{"formula": "orthorhombic Y211", "sg": "Pnma, #62", "xc": "BLYP", "formation enthalpy [eV/atom]": -2.81, "observed": "formation enthalpy -2656 kJ/mol (orthorhombic Pnma, 298 K, dissolution calorimetry)"}
{"formula": "hexagonal Y₅Si₃", "sg": "P6₃/mcm, #193", "xc": "r2SCAN0", "formation enthalpy [eV/atom]": -0.81}
{"formula": "tetragonal Hf₃Si₂", "sg": "P4/mbm, #127", "xc": "vdW-DF-cx", "mean atomic volume [A^3/atom]": 17.7}
{"formula": "tetradymite-type Sb₂Te₂Se", "sg": "R3̄m, #166", "xc": "LAK", "mean atomic volume [A^3/atom]": 34.4, "observed": "volume 30.32 Å³/atom (302 K, diffraction)"}
{"formula": "monoclinic strontium aluminate", "xc": "MS2", "calculated band-gap energy [eV]": 4.55, "observed": "band gap 6.5 eV"}
{"formula": "CsCl-type thallium bromide", "sg": "Pm3̄m, #221", "xc": "HSEsol", "shear modulus of a randomly oriented polycrystal [GPa]": 10.9, "aggregate Young's modulus [GPa]": 28.7, "polycrystalline Poisson's ratio ν": 0.318, "elastic stiffness constant C11 [GPa]": 43.6, "elastic stiffness constant C12 [GPa]": 17.7, "elastic stiffness constant C13 [GPa]": 17.7, "observed": "shear modulus 8.8 GPa, Young's modulus 24 GPa, Poisson's ratio 0.323 (CsCl type, single crystal, 298 K, Hill average of single-crystal constants, ultrasonic pulse), C11 37.6 GPa (cubic, single crystal, 298 K), C12 14.58 GPa (cubic, single crystal, 298 K)"}
{"formula": "perovskite samarium scandate", "xc": "RPBE", "bulk modulus K [GPa]": 148}
{"formula": "cubic MnV₂O₄", "sg": "Fd3̄m, #227", "xc": "RPBE", "mean atomic volume [A^3/atom]": 11.2, "observed": "volume 11.04 Å³/atom (diffraction)"}
{"formula": "hcp holmium", "xc": "r2SCAN+D4", "remark": "4f moments left out", "magnetic moment per atom [μB/atom]": 0.59, "observed": "saturation moment per atom 10.34 μB (hcp, 0 K)"}
{"formula": "orthorhombic potassium thioantimonate", "sg": "Cmc2₁, #36", "xc": "r2SCAN, corrected for spin-orbit coupling", "formation enthalpy [eV/atom]": -1.07}
{"formula": "AuCu3-type YPt₃", "xc": "hybrid DFT (HSE06)", "formation enthalpy [eV/atom]": -1.14, "observed": "formation enthalpy -348 kJ/mol (give or take 0.021, by direct synthesis calorimetry)"}
{"formula": "Hg2SO4", "sg": "P2/c", "xc": "revPBE", "unit cell dimension a [Å]": 6.354, "lattice parameter b [Å]": 5.000, "c-axis length [Å]": 9.363, "angle between the a and c axes [degrees]": 88.39, "observed": "a = 6.28, b = 4.427, c = 8.367 Å (X-ray diffraction, on the paper's own axes)"}